DFT results

PBEsol run on BaGaLiP2 (space group I-4m2, no. 119) finished: E_f = -0.83 eV atom⁻¹
PBE0 run on BIn5N6 (space group P31m, no. 157) finished: theoretical bandgap energy = 1.82 eV
PBE+D3(BJ) run on Mo3S8Ta (space group Imm2, no. 44), +1% axial strain along [001] at fixed cross-section finished: ⟨dNN⟩ = 2.412 Å, smallest first-neighbour distance of sulfur = 2.408 Å, d_max from S to its first coordination shell = 2.449 Å
MACE-MPA-0 (machine-learned potential) run on GePt7Si (space group P3m1, no. 156) finished: lowest zone-centre optic mode frequency (negative when imaginary) = 43.62 cm⁻¹
MACE-MPA-0 (machine-learned potential) run on Cr2SeTe (space group P3m1, no. 156) (remark: not the ground state) finished: E_f = -0.15 eV atom⁻¹
PBEsol run on InAl2N2As (space group P3m1) finished: N(E) within ~0.2 eV of EF = 0.139 states/eV per atom
LDA run on LaMgSi (space group I41md), on the lattice of LaAlSi finished: ⟨dNN⟩ = 2.687 Å, Mg-site bond length averaged over the 3 nearest neighbours = 2.437 Å
MACE-MPA-0 (machine-learned potential) run on B3P4Sb (space group Amm2, no. 38) (remark: doubtful: it includes the strain energy of another functional's geometry) finished: E_f = 0.54 eV atom⁻¹
PBE+D3(BJ) run on RbAu3S2 (space group C2/m) (remark: doubtful) finished: reciprocal of the direction-averaged inverse hole effective mass = 1.474 m₀
r2SCAN run on zirconium silicate (ZrSiO4) (space group P2, no. 3) finished: lowest zone-centre optic mode frequency (negative when imaginary) = 51.30 cm⁻¹, ε∞ (isotropic average) = 2.878, n_avg (long-wavelength limit, mean over directions) = 1.697; vs experimental value: ZrSiO4 (phase not stated): electronic permittivity 3.8 (refractive index squared); ZrSiO4 (zircon, I41/amd): refractive index 1.95 (at 589 nm)
PW91 run on YSc2N3 (space group P-3m1) finished: average volume per atom = 12.6 Å3/atom
PBE+U run on Al3GdRu (space group Pm-3m, no. 221) finished: average volume per atom = 18.1 Å3/atom
PBE run on CoCrFe2Ni8 (space group P4/mmm, no. 123) finished: magnetic moment = 1.00 μB per atom
PET-OMat-S (machine-learned potential) run on Ga3PAs2 (space group P3m1) finished: average volume per atom = 22.8 Å3/atom
MACE-MPA-0 (machine-learned potential) run on AlGaO3 (space group R-3, no. 148), uniaxially strained by -1% along [11-20] finished: energy relative to the unstrained structure = 0.927 meV atom⁻¹, uniaxial tensile stress (negative in compression) = -3.174 GPa
PBE+U run on Ti2VO5 (space group Cmcm) finished: magnetic moment = 0.38 μB per atom
LDA run on palladium monosilicide (PdSi) (space group P2_13, no. 198), cell parameters taken from NiSi finished: N(E) within ~0.2 eV of EF = 0.309 states/eV per atom
PBEsol run on Hf2ZrNbO8 (space group Pmm2), -1% uniaxial strain along [100] finished: energy relative to the unstrained structure = 0.966 meV atom⁻¹, uniaxial tensile stress (negative in compression) = -2.732 GPa
PBE run on Bi2GeTe4, nanosheet finished: reciprocal of the direction-averaged inverse hole effective mass = 0.541 m₀
rev-vdW-DF2 run on cuprous oxide (Cu2O) (space group Pn-3m, no. 224) finished: VRH Poisson's ratio = 0.470; vs experimental value: Poisson's ratio 0.454 (single crystal, ultrasonic)
PBEsol run on PbSi2 (space group P3m1), on the lattice of SnSi2 finished: N(E) within ~0.4 eV of EF = 0.295 states/eV per atom
optB88-vdW run on TaNb2Ru9 (space group Cmmm) (remark: doubtful: it includes the strain energy of another functional's geometry) finished: E_f = -0.15 eV atom⁻¹
rev-vdW-DF2 run on S2SeSn4Te (space group Pm, no. 6), (001) plane strained biaxially by -1% finished: d_max from Se to its first coordination shell = 2.840 Å, strain perpendicular to the (001) plane = 0.432 %
B3PW91 run on Cd4SSeTe2 (space group Pm, no. 6) finished: theoretical minimum direct band gap = 1.233 eV
rev-vdW-DF2 run on CdZnSSe (space group Amm2) finished: mass density = 5.756 g cm⁻³, ⟨dNN⟩ = 2.565 Å, unit-cell parameter a = 3.692 Å, cell parameter along the b axis = 3.524 Å, c-axis length = 12.81 Å, Cd-site bond length averaged over the 6 nearest neighbours = 2.795 Å
PBEsol run on ZnS (space group P3m1) finished: average volume per atom = 19.2 Å3/atom; vs experimental value: ZnS (16-layer polytype, P63mc): volume 19.78 Å³/atom (diffraction)
PBE run on Ge2RuSi2Zr (space group C2, no. 5) (remark: doubtful) finished: N(E) within ~0.2 eV of EF = 0.286 states/eV per atom
PBEsol run on InF3 (space group P321) finished: average volume per atom = 17.7 Å3/atom; vs experimental value: InF3 (R-3c): volume 15.19 Å³/atom (diffraction)
r2SCAN run on Mn3Al4O6F6 (space group I-43m) finished: maximum site-projected spin moment = 4.520 Bohr magnetons
optB88-vdW run on AgCl2Li (space group R3m, no. 160) finished: lowest zone-centre optic mode frequency (negative when imaginary) = 32.56 cm⁻¹
PBE run on NbP2Ta (space group P-6m2, no. 187) finished: orientation-averaged ρλ product = 48.38 10⁻¹⁶ Ω m², (ρλ)_ab = 58.17 10⁻¹⁶ Ω m², out-of-plane (c-axis) ρλ product = 36.19 10⁻¹⁶ Ω m², VRH Poisson's ratio = 0.242, polycrystalline longitudinal sound velocity = 6.369 km/s, polycrystalline shear wave velocity = 3.715 km/s
PBE run on GaInTe2, nanosheet finished: average in-plane Young's modulus Y2D = 45.53 N/m